Simulation summary

1. molybdenum(IV) telluride, ultrathin sheet, bilayer, 180° twist, Te above a hollow site: DFT-LDA valence band maximum below the vacuum level 5.10 eV
2. Hf2ZrSnH8 (space group R-3m), 1 + 1 superlattice: AM05 (remark: doubtful: it includes the strain energy of another functional's geometry) E_form -0.25 eV atom⁻¹
3. Mo₄S₄Se₃Te (space group Pm, #6): GFN1-xTB (tight binding) (remark: doubtful: it relaxed to a cell whose proportions differ from the given one's by over 8%) computed band gap E_g 0.78 eV
4. InSbSeTe2, sheet, two layers, turned 180°, Te over Se: HSE06@PBE computed minimum direct energy gap 0.882 eV
5. calcite-type aluminium orthoborate (space group R3̄c, #167): HSE06@PBE computed band gap E_g 7.98 eV
6. copper: r²SCAN V/N 11.5 Å³/atom; vs observed: volume = 11.79 Å³/atom (293 K, diffraction)
7. VSSe, ultrathin sheet, bilayer, 0° twist, Se atop Se: DFT-LDA (remark: doubtful) work function φ 5.64 eV
8. Nb₃Ir (space group Pm3̄n, #223): PET-MAD-S 1.6 (machine-learned potential) V/N 17.1 Å³/atom; vs observed: volume = 16.89 Å³/atom (diffraction)
9. WC-type TaC (space group P-6m2): MACE-MPA-0 (machine-learned potential) V/N 11.6 Å³/atom; vs observed: TaC (Fm-3m): volume = 11.04 Å³/atom (diffraction)
10. BiSbSe3, sheet, two layers, turned 180°, Se over a deeper Se: HSE (remark: doubtful) valence band maximum below the vacuum level 5.72 eV
11. Ag₂InGaSe₄ (space group I4̄, #82), superlattice with a 3 + 3 repeat: r²SCAN density 5.616 g cm⁻³, mean NN distance 2.534 Å, a-axis lattice constant 6.078 Å, cell length c 34.39 Å, avg. distance from In to its 4 NNs 2.604 Å, avg. distance from Ga to its 4 NNs 2.427 Å
12. Mg₂CdAsP (space group P4̄m2, #115), superlattice with a 2 + 2 repeat: GGA-PBEsol computed band gap E_g 0.00 eV
13. cadmium dibromide, ultrathin sheet: HSEsol EA 3.62 eV
14. Al₂SbAs (space group P4̄m2, #115), superlattice with a 2 + 2 repeat: DFT-LDA E_form -0.32 eV atom⁻¹
15. In₂NaLiO₂ (space group P4/mmm, #123), superlattice with a 1 + 1 repeat: TPSS (remark: doubtful: it includes the strain energy of another functional's geometry) E_form -0.99 eV atom⁻¹
16. ZnGeAsP (space group I2₁2₁2₁, #24), superlattice with a 1 + 1 repeat: CHGNet 0.3.0 (machine-learned potential) V/N 22.1 Å³/atom
17. Hg₄TeSSe₂ (space group P3m1, #156), superlattice with a 1 + 1 repeat: GGA-PBE (remark: doubtful) modulus of rigidity (Hill average) 11.42 GPa, aggregate Young's modulus Y (VRH) 31.30 GPa, stiffness matrix element C11 54.85 GPa, stiffness matrix element C12 37.40 GPa, stiffness matrix element C13 27.11 GPa, stiffness matrix element C33 70.42 GPa
18. WVN₂ (space group Pmma, #51): PET-OMat-S (machine-learned potential) E_form -0.69 eV atom⁻¹
19. BiSbSTe₂, ultrathin sheet, bilayer, 0° twist, Te atop Te: r2SCAN+D3(BJ) a-axis lattice constant 4.195 Å, mean NN distance 2.926 Å, geometric thickness (center to center of the outermost atoms) 17.24 Å, interlayer separation d (center to center) 10.04 Å
20. In2GaSe4, sheet, two layers, turned 180°, Se over Se: DFT-LDA (remark: doubtful) work function φ 4.48 eV
21. SrCaN (space group P2/c), 2 + 2 superlattice: GGA-PBEsol computed band gap E_g 0.00 eV
22. PtAu (space group Cmmm), 3 + 3 superlattice: GGA-PBEsol density 20.19 g cm⁻³, mean NN distance 2.745 Å, a-axis lattice constant 2.776 Å, lattice constant b 4.803 Å, cell length c 14.51 Å, avg. distance from Au to its 10 NNs 2.799 Å
23. FeMo (space group P4/mmm, #123), superlattice with a 3 + 3 repeat: EAM (force field) V/N 13.8 Å³/atom
24. RbAgY₂F₈ (space group P2₁/m, #11), superlattice with a 2 + 2 repeat: GGA-PBEsol density 4.671 g cm⁻³, mean NN distance 2.272 Å, a-axis lattice constant 8.218 Å, lattice constant b 3.951 Å, cell length c 11.48 Å, β (conventional cell) 93.98 deg